First-principles data

rhombohedral ZnGaF3 (R-3c, #167) by r2SCAN meta-GGA → density 4.82 g/cm^3, decomposition energy ΔE_d (compound minus competing phases) 190 meV atom⁻¹, cohesive energy E_c 3.53 eV/atom
(111)-oriented orthorhombic (H3O)LiSO4 surface (Pna21, #33) by r2SCAN meta-GGA → E_surf 0.3 J/m^2
cubic barium stannate (Pm-3m, #221) by r2SCAN meta-GGA → average volume per atom 14 Å3/atom; vs observed: volume = 13.87 Å³/atom (diffraction)
hexagonal LaPt2Ge (P63/mmc, #194) by r2SCAN meta-GGA → average volume per atom 21 Å3/atom
Sr4TiV3O12 (Im-3m), double counting: following, bands: r2scan, kelvin: 600 by r²SCAN+DMFT at 600 K, paramagnetic → band gap of the paramagnetic state from DMFT 0.0 eV, largest long-lived local moment of the paramagnet along a single axis from dynamical mean-field theory 0.52 μB, maximum instantaneous local moment along a single axis (DMFT) 1.55 μB
monoclinic In3P2 (Pm, #6) by r²SCAN+rVV10 → density 5.23 g/cm^3, decomposition energy ΔE_d (compound minus competing phases) 19 meV atom⁻¹, cohesive energy E_c 3.27 eV/atom, density of states at the Fermi level 0.10 per eV per atom
cubic MgNi2Bi (Fm-3m, #225) by r²SCAN+rVV10 → average volume per atom 15 Å3/atom
La2NiInO6 (Pc) by r²SCAN+U → average volume per atom 13 Å3/atom
rhombohedral Sc3WO6 (R32, #155) by r²SCAN+U → ΔH_f -3.3 eV/atom
monoclinic V4SiAs4 (P21/m, #11) by r²SCAN+rVV10 → density 6.23 g/cm^3, decomposition energy ΔE_d (compound minus competing phases) 74 meV atom⁻¹, cohesive energy E_c 4.63 eV/atom, density of states at the Fermi level 0.31 per eV per atom
orthorhombic tin tungstate by HSE06 hybrid DFT → calculated smallest direct gap 2.41 eV, calculated electronic band gap E_g with SOC included 2.31 eV, density 7.31 g/cm^3, decomposition energy ΔE_d (compound minus competing phases) 11 meV atom⁻¹; vs observed: band gap = 1.7 eV (α, approximate); SnWO4 (β, cubic, P213): band gap = 2.6 eV
orthorhombic lanthanum monosilicide (Cmcm, #63), nonmagnetic calculation by r2SCAN meta-GGA → density 5.36 g/cm^3, cohesive energy E_c 5.09 eV/atom, density of states at the Fermi level 0.798 per eV per atom; vs observed: LaSi (Pnma): density = 5.43 g/cm³ (X-ray)
(311)-oriented monoclinic KTlBiF6 surface (Pc, #7) by r2SCAN meta-GGA → E_surf 0.3 J/m^2
trigonal ScSiSe (P-3m1, #164) by r²SCAN+rVV10 → compression modulus 43 GPa
hexagonal SrFe5OsO11 (P63mc, #186) by r²SCAN+U → largest atomic magnetic moment 3.91 μB, net magnetization 0.70 T
GaSb (R-3m) by r²SCAN+rVV10 → ΔH_f -0.1 eV/atom; vs observed: GaSb (F-43m): formation enthalpy = -0.217 eV/atom (298 K)
hexagonal Nb8Si (P-62m, #189) by r2SCAN meta-GGA → average volume per atom 18 Å3/atom
tetragonal ordered ZnSe0.875S0.125 (P-42m, #111) by HSE06 hybrid DFT → calculated bandgap energy 2.4 eV
tetragonal LiFe4N4 (I4/m, #87) by r2SCAN meta-GGA → compression modulus 114 GPa
hexagonal Co2Zn3Sb4 (P63/mmc, #194) by r²SCAN+rVV10 → average volume per atom 19 Å3/atom
monoclinic YMnFeO4 (P2/m, #10) by r2SCAN meta-GGA → average volume per atom 13 Å3/atom
monoclinic vanadium dioxide (C2/c, #15) by r2SCAN meta-GGA → average volume per atom 12 Å3/atom; vs observed: VO2 (P21/c): volume = 9.84 Å³/atom (diffraction)
monoclinic K2Zn7Po4 (P2/m, #10), nonmagnetic calculation by r2SCAN meta-GGA → ΔH_f -0.2 eV/atom
Ba4CoS5 (P4/mmm) by r2SCAN meta-GGA → net magnetization 0.0 Bohr magnetons per atom